{"formula": "NbMo4Pt2Al", "sg": "P-4m2", "xc": "PBEsol", "lowest zone-center optical phonon frequency (negative if imaginary) [cm^-1]": 90.88}
{"formula": "2H-silver aluminate", "xc": "r2SCAN+D3(BJ)-ATM", "mean atomic volume [Å3/atom]": 11, "expt.": "volume 11.09 Å³/atom (diffraction)"}
{"formula": "HfSi2GeS8", "sg": "Cmm2", "xc": "LDA", "density of states N(E) averaged over approximately E_F ± 0.4 eV [states/eV per atom]": 0.240}
{"formula": "bismuth oxytelluride (Bi2O2Te)", "sg": "I4/mmm", "case": "uniaxial [001] strain of +1%", "xc": "PBEsol", "density of states N(E) averaged over approximately E_F ± 0.2 eV [states/eV per atom]": 0.063, "E_strain [meV per atom]": 0.507, "axial stress under uniaxial loading (tensile positive) [GPa]": 0.787}
{"formula": "Al4SiGe3O14", "sg": "R-3m", "xc": "r2SCAN+D3(BJ)", "directional harmonic mean hole mass ⟨1/m_h*⟩⁻¹ [mₑ]": 1.093}
{"formula": "ZrTaAu8", "sg": "Cmmm", "xc": "vdW-DF-cx", "remark": "doubtful: it includes the strain energy of another functional's geometry", "ΔE_f [eV/atom]": -0.2}
{"formula": "A15 trivanadium silicide", "xc": "RPA@r2SCAN", "remark": "doubtful: it includes the strain energy of another functional's geometry", "ΔE_f [eV/atom]": -0.4, "expt.": "formation enthalpy -37 kcal/mol (A15, 298 K)"}
{"formula": "TaRhNi4", "sg": "F-43m", "case": "(001) in-plane biaxial strain of +1.5%", "xc": "SevenNet-0 (machine-learned potential)", "mean atomic volume [Å3/atom]": 12}
{"formula": "Cs2GeF2Cl4", "sg": "I4/mmm", "case": "+1% biaxial strain in the (001) plane", "xc": "PBEsol", "mean atomic volume [Å3/atom]": 28}
{"formula": "Mg3Zn2O5", "sg": "Immm", "case": "P = 6 GPa", "xc": "r2SCAN", "mean atomic volume [Å3/atom]": 9}
{"formula": "AuCuHgGeS4", "sg": "I-4", "xc": "HISS+SOC", "calculated smallest direct gap [eV]": 1.211, "directional harmonic mean hole mass ⟨1/m_h*⟩⁻¹ [mₑ]": 0.367}
{"formula": "Sn9Si", "sg": "R3m", "case": "(0001) in-plane biaxial strain of +2%", "xc": "MGGAC", "density of states N(E) averaged over approximately E_F ± 0.2 eV [states/eV per atom]": 0.042}
{"formula": "Ba2CuNiO4", "sg": "C2/m", "xc": "LDA+U", "magnetization M [μB per atom]": 0.1}
{"formula": "ZrSeS4", "sg": "P2/m", "xc": "optB88-vdW", "remark": "without LO-TO splitting", "ω_max(Γ) [cm^-1]": 323}
{"formula": "BaCaCuGe", "sg": "R3m", "xc": "SOGGA11", "ΔE_f [eV/atom]": -0.5}
{"formula": "FrCsAgGaF6", "sg": "F-43m", "xc": "r2SCAN+D3(BJ)-ATM", "calculated energy band gap [eV]": 3.4}
{"formula": "TiWGe", "sg": "P-62m", "xc": "PBEsol", "density of states N(E) averaged over approximately E_F ± 0.2 eV [states/eV per atom]": 0.860, "VRH shear modulus G [GPa]": 72.82, "aggregate Young's modulus Y (VRH) [GPa]": 194.7, "c11 [GPa]": 305.1, "c12 [GPa]": 180.8, "c13 [GPa]": 141.5}
{"formula": "NaPbCl3", "sg": "Pm", "xc": "HSE06", "calculated energy band gap [eV]": 4.4}
{"formula": "germanium diselenide (GeSe2)", "sg": "Fdd2", "xc": "r2SCAN", "unit-cell edge length a [Å]": 12.41, "b lattice parameter [Å]": 23.89, "cell length c [Å]": 7.411, "D_calc [g cm⁻³]": 4.181, "average nearest-neighbor distance ⟨d_NN⟩ [Å]": 2.367, "expt.": "GeSe2 (orthorhombic): density 4.345 g/cm³"}
{"formula": "Ag7TaO6", "sg": "R3", "xc": "r2SCAN+D3(BJ)", "calculated energy band gap [eV]": 0.6}
{"formula": "In4AlAs5", "sg": "I-4m2", "xc": "PBEsol", "VRH shear modulus G [GPa]": 28.17, "aggregate Young's modulus Y (VRH) [GPa]": 72.77, "c11 [GPa]": 102.0, "c12 [GPa]": 27.74, "c13 [GPa]": 45.76, "c33 [GPa]": 81.51}
{"formula": "Li2InCl3", "sg": "Immm", "xc": "r2SCAN", "remark": "without LO-TO splitting", "ω_max(Γ) [cm^-1]": 347}
{"formula": "Hg4Se3Te", "sg": "R3m", "xc": "PET-OMat-S (machine-learned potential)", "c44 [GPa]": 11.90, "Hill-averaged Poisson ratio": 0.336, "longitudinal sound velocity v_l (polycrystalline) [km s⁻¹]": 2.755, "transverse acoustic velocity v_T in polycrystalline form [km s⁻¹]": 1.368, "elastic Debye temperature θ_D [K]": 143.5}
{"formula": "FeNiSi2", "sg": "P4/mmm", "xc": "mBEEF", "magnetization M [μB per atom]": 0.4}
{"formula": "KAgSe", "sg": "P4/nmm", "xc": "DD-PBE0", "calculated energy band gap [eV]": 1.6}
{"formula": "Sn4S2Se5Te", "sg": "P3m1", "xc": "rVV10", "mean atomic volume [Å3/atom]": 27}
{"formula": "Heusler NbRu2Al", "case": "uniaxial [001] strain of -0.8%", "xc": "HSE06", "remark": "doubtful", "calculated energy band gap [eV]": 0.2}
{"formula": "NaLiZrSe3", "sg": "C2/m", "xc": "GW (G0W0 from r2SCAN)", "calculated energy band gap [eV]": 2.2}
{"formula": "LiBa4CuC2O10", "sg": "I-42m", "case": "uniaxial [100] strain of +0.75%", "xc": "optPBE-vdW", "calculated smallest direct gap [eV]": 1.634}
{"formula": "CsLiGeF6", "sg": "P312", "xc": "BEEF-vdW", "remark": "doubtful", "directional harmonic mean hole mass ⟨1/m_h*⟩⁻¹ [mₑ]": 5.705}
{"formula": "In3GaAs4", "sg": "P-4m2", "xc": "LC-ωPBE", "mean atomic volume [Å3/atom]": 25}
{"formula": "Hf2Zr2C", "sg": "P-3m1", "xc": "PBEsol", "lowest zone-center optical phonon frequency (negative if imaginary) [cm^-1]": 53.53, "phonon-limited basal-plane resistivity at 300 K [uOhm cm]": 41.79, "e-ph resistivity at 300 K (I ∥ c) [uOhm cm]": 88.49, "EPC constant λ": 0.531, "electron mean free path at 300 K [nm]": 3.923}